First-principles data

With RPA@r²SCAN, we obtain for Ni2In-type strontium fluoride an enthalpy of formation of -4.04 eV per atom. Experiment gives SrF2 (Fm-3m) a formation enthalpy of -288.89 kcal/mol, or -4.1758 eV/atom. Calculations on LaLu2Zn (P4mm) with PBEsol (remark: without LO-TO splitting) yield a maximum zone-center phonon frequency (no LO-TO splitting) of 136 cm^-1. With HSE06, we obtain for MnNiO2 (Cmmm) (using the MgNiO2 cell parameters) (remark: doubtful) a calculated energy gap of 1.08 eV. With CHGNet 0.3.0 (machine-learned potential), we obtain for YTe (P4/nmm) (remark: doubtful) a mean atomic volume of 29.3 Å³/atom. When YTe (Fm-3m) is measured, the volume is 28.30 Å³/atom (diffraction).